- niobium cobalt germanide (NbCo6Ge6) (P6/mmm), on the lattice of NbRh6Ge6: DFT-LDA near-Fermi-level density of states (DOS, window half-width ≈ 0.4 eV) 1.031 states/eV per atom
- copper indium gallium oxide (Cu2InGaO4) (P-3m1): RPBE theoretical bandgap 0.56 eV
- LiNbO2S (Cc), +0.75% biaxial strain in the (001) plane: r2SCAN meta-GGA theoretical bandgap 0.88 eV
- ordered Hf0.75Zr0.25O2 (P1), +2.25% shear strain between [010] and [001]: DFT (PBEsol) average nearest-neighbor distance 2.069 Å, shortest Zr–neighbor distance in the first coordination shell 2.052 Å, maximum first-shell bond length around zirconium 2.276 Å
- ZrMoN2 (R-3m), +1.5% biaxial strain in the (0001) plane: r2SCAN meta-GGA near-Fermi-level density of states (DOS, window half-width ≈ 0.2 eV) 0.551 states/eV per atom
- intermetallic Zr2Ag (I4/mmm), at 4.5 GPa: WC theoretical bandgap 0.00 eV
- intermetallic BaAlGa (P-6m2): PET-MAD-S 1.6 (machine-learned potential) formation energy -0.44 eV/atom
- indium gallium aluminum phosphide (InGa2Al3P6) (Pm), +1.5% biaxial strain in the (010) plane, other dimensions held: GLLB-SC reciprocal of the direction-averaged inverse hole effective mass 0.358 m0
- In2AlPAs2 (Imm2): r2SCAN+D3(BJ)-ATM+SOC (remark: doubtful: it includes the strain energy of another functional's geometry) formation energy -0.44 eV/atom
- Ge-III, +1.2% uniaxial strain along [110]: Tersoff (force field) lowest zone-centre optic mode frequency (negative when imaginary) 53.43 cm⁻¹
- intermetallic Nb2RuAg (P4/mmm): vdW-DF2 volume per atom 18.4 Å³ per atom
- lead cadmium sulfide (PbCd2S3) (Cc), Cc order: mBJ average electron effective mass 0.87 m0
- zirconium niobium oxide (ZrNb3O8) (P2/m): SevenNet-0 (machine-learned potential) lowest zone-centre optic mode frequency (negative when imaginary) 54.58 cm⁻¹
- Zr3O (P6322), -1.5% uniaxial strain along [11-20]: r2SCAN meta-GGA near-Fermi-level density of states (DOS, window half-width ≈ 0.2 eV) 0.616 states/eV per atom
- manganese chromium gallium oxide (Mn2CrGaO5) (P63/mmc): PBE+U largest on-site spin moment 4.550 μ_B
- In4Al2N5P (Cm), +1.2% biaxial strain in the (001) plane: DFT (PBEsol) theoretical bandgap 0.00 eV
- strontium zirconium tin oxide (Sr2ZrSnO6) (P4/mmm), on the lattice of Ba2ZrSnO6: DFT-LDA (remark: without LO-TO splitting) highest optical phonon frequency at Γ 773 cm⁻¹
- rock-salt NaBr (Fm-3m), +1.2% biaxial strain in the (001) plane: PBE+D3(BJ) lowest zone-centre optic mode frequency (negative when imaginary) 132.0 cm⁻¹, direction-averaged optical dielectric constant 2.885, orientationally averaged refractive index in the long-wavelength limit 1.698, optical birefringence (extraordinary minus ordinary) -0.003 [experiment: unstrained NaBr (Fm-3m): electronic permittivity 2.63, refractive index 1.615 (n_infinity, electronic long-wavelength limit)]
- cubic BAs: SCAN theoretical bandgap 1.41 eV [experiment: band gap 1.82 eV (cubic (zinc blende), single crystal, 300 K, UV-visible absorption)]
- lanthanum yttrium aluminum oxide (LaYAl2O6) (I-42m): DFT-LDA theoretical bandgap 3.57 eV
- FeO2 (Fd-3m): DFT (PBE) formation energy -1.08 eV/atom
- titanium tin selenide (TiSn3Se8) (C2/m), +1% biaxial strain in the (100) plane: PBE+D3(BJ) E_strain 1.433 meV per atom, average in-plane normal stress (+ tensile, − compressive) 1.030 GPa
- molybdenum sulfide (MoS2), two-dimensional crystal, +3% uniaxial strain along a shortest lattice vector: r2SCAN meta-GGA lowest zone-centre optic mode frequency (negative when imaginary) 277.0 cm⁻¹
- 14H-SiC (P3m1): EDIP (force field) volume per atom 10.4 Å³ per atom [experiment: volume 10.35 Å³/atom (diffraction)]
- ordered W0.5Mo0.5O3 (Amm2), -1% biaxial strain in the (001) plane: r2SCAN meta-GGA volume per atom 14.0 Å³ per atom
- cubic AlN (F-43m): DFT-LDA (remark: without LO-TO splitting) highest optical phonon frequency at Γ 666 cm⁻¹ [experiment: AlN (F-43m): highest zone-centre phonon 646 cm⁻¹ (film, infrared spectroscopic ellipsometry)]
- ordered Ga0.625Al0.375As (P3m1), P3m1 order with 38% unlike pairs: HSE06@PBE theoretical bandgap 1.17 eV
- molybdenum selenide (MoSe2), two-dimensional crystal, -0.5% biaxial strain in its plane: DFT (PBE) lowest zone-centre optic mode frequency (negative when imaginary) 162.8 cm⁻¹
- intermetallic CrFe4 (C2/m): DFT (PBEsol) shortest Cr–neighbor distance in the first coordination shell 2.419 Å, maximum first-shell bond length around chromium 2.423 Å
- Hf2TiWO8 (Pmmm), +2.4% uniaxial strain along [100]: HSE06 hybrid DFT theoretical bandgap 0.00 eV
- AuAlAsBr (R3m): DFT (PBE) volume per atom 26.9 Å³ per atom
- vanadium molybdenum nitride (VMoN2) (P-3m1): revPBE formation energy -0.81 eV/atom